Calculated properties

Within DFT-r2SCAN, Mn2FeGa (Cmcm, #63) (remark: the magnetic order is undecided) is found to have a site magnetic moment (max.) of 3.35 Bohr magnetons, a J_s of 1.97 T, a magnitude of the spin polarization at the Fermi level of 47 % and a ferromagnetic stabilization energy relative to the lowest competing magnetic order of 2 meV per magnetic atom. In experiments on Mn2FeGa (tetragonal Heusler (D0_22-type), I4/mmm), the saturation moment per atom is 0.1775 μB (5 K, magnetometry).

Within RPBE against the same mixture relaxed again, Fr4SrCdPo4 (I222, #23) (compare: mixture) is found to have an energy above the competing-phase mixture (RPBE) of 13 meV per atom.

Within DFT-r2SCAN, Ti7Mn8Sn5 (I4/m) is found to have a mean atomic volume of 17 A^3/atom.

Ba4FeNbO8 (P21/c, #14) was studied in r2SCAN+U (remark: the magnetic order is undecided), where its net magnetic moment μ equals 0.2 Bohr magnetons per atom.

Within DFT-r2SCAN, Nb3N (Cmcm, #63) is found to have a ρ of 7.99 g/cm^3, an energy above the lowest-energy combination of other phases of 218 meV per atom, an atomization energy per atom of 6.59 eV per atom and a DOS at the Fermi level of 0.63 per eV per atom.

InThMo2N5 (P4/nmm, #129) was studied in DFT-r2SCAN, where its calculated E_g equals 0.0 eV.

Within r2SCAN+rVV10, B1 aluminum phosphide is found to have a mean atomic volume of 16 A^3/atom.

Within r2SCAN+U+rVV10, chromium trioxide (Ama2, #40) is found to have a bulk modulus K of 23 GPa.